DFT results

We ran r2SCAN on a (100) slab of SrAuAs [I41md] (8.8 Å thick) and found that its mean distance to the nearest neighbour is 2.718 Å, its distance between the film's outermost nuclei is 7.073 Å and its shortest distance between two atoms is 2.418 Å. When a (110) slab of LaZrPd2 [P4/mmm] (4.7 Å thick) is calculated with r2SCAN, the work function is 2.85 eV. We ran optB88-vdW on an I atom occupying a Se lattice site (site 1 of 3) in BaYBSe4 [P21/m] (substituted fraction x = 1/16) and found that its computed gap between filled and empty levels is 0.393 eV. When PdCoNiRhO6 [R3] is calculated with r2SCAN, the density is 7.107 g/cm³, the mean distance to the nearest neighbour is 1.944 Å, the lattice constant a is 5.007 Å, the lattice constant c is 13.65 Å, the mean distance from Co to its 6 nearest neighbours is 1.923 Å and the mean distance from Ni to its 6 nearest neighbours is 2.031 Å. We ran PBEsol on indium bismuthide [P42/mnm] and found that its volume is 40.2 Å³/atom. As measured, InBi (P4/nmm) has a volume of 29.88 Å³/atom (diffraction). We ran HSE06 on a neutral K-on-Rb antisite in Rb2KAg3Sb2 [R-3m] (32-atom cell) and found that its computed widest gap near the Fermi level is 1.840 eV and its computed gap between filled and empty levels is 1.840 eV. We ran LDA on Sc3In2Al3N8 [P2/m] and found that its computed widest gap near the Fermi level is 1.416 eV and its computed gap between filled and empty levels is 1.416 eV. We ran optB88-vdW on a Pb atom occupying an Al lattice site (13-fold site) in Ti6Pt7Al16 [Fm-3m] (substituted fraction x = 1/16) and found that its density of states within about 0.4 eV of the Fermi level is 0.367 states/eV per atom. When an As atom occupying a Ge lattice site (6-fold site) in Ni3Ge2 [P2/c] (substituted fraction x = 1/12) is calculated with HSE06, the substitution energy is 0.14 eV. We ran PBEsol on a neutral Pd-on-Ag antisite defect (site 2 of 2) in PdAg3 [Pmmn] (supercell size: 32 atoms) and found that its density of states within about 0.4 eV of the Fermi level is 0.293 states/eV per atom. We ran HSE06 on NiO [R-3m] and found that its computed widest gap near the Fermi level is 4.633 eV, its computed gap between filled and empty levels is 4.633 eV and its largest spin moment on one atom is 1.688 μB. Measurements on NiO (R-3m) find a band gap of 4.0 eV (powder, O K-edge x-ray emission and absorption) and an ordered moment of 1.8 μB (NaCl type, rhombohedrally distorted, for Ni). We ran r2SCAN on a (11-20) slab of Ag6Al [R-3] (3.8 Å thick) and found that its work function is 4.33 eV. We ran PBEsol on a (10-11) slab of MnFe6Ge6 [P6/mmm] (7.5 Å thick) and found that its net moment is 1.05 μB/atom. When a Nb atom occupying a vanadium lattice site (site 2 of 2) in V2WMoSi8 [P2/m] (substituted fraction x = 1/4) is calculated with PBEsol, the substitution energy is 0.04 eV. When a neutral Na self-interstitial in MgZn2-type KNa2 (supercell size: 36 atoms) is calculated with BLYP, the density of states within about 0.4 eV of the Fermi level is 0.534 states/eV per atom. When a neutral Sc-on-Hf antisite defect in Sc3Hf2ZrN6 [C2/m] (36-atom supercell, referenced to the pure elements) is calculated with HSE06 (remark: doubtful: it includes the strain energy of another functional's geometry), the defect formation energy is -0.70 eV.